Benchmark for CsCl-type GdAg

### Volume
| source | value | notes |
|---|---|---|
| r²SCAN | 24.48 Å³/atom | calculated |
| PET-OMat-S (machine-learned potential) | 25.04 Å³/atom | calculated |
| r²SCAN+rVV10 | 23.85 Å³/atom | calculated |
| GGA-PBE | 25.05 Å³/atom | calculated |
| PBEsol+U | 23.53 Å³/atom | calculated |
| measured | 24.51 Å³/atom | diffraction |
| measured | 24.11 Å³/atom | diffraction |
| measured | 24.37 Å³/atom | diffraction |

### Lattice constant a
| source | value | notes |
|---|---|---|
| r²SCAN | 3.65 Å | calculated |
| measured | 3.653 Å | diffraction |
| measured | 3.649 Å | CsCl type, 298 K |
| measured | 3.65 Å | CsCl type, 298 K |
| measured | 3.648 Å | CsCl type, X-ray diffraction |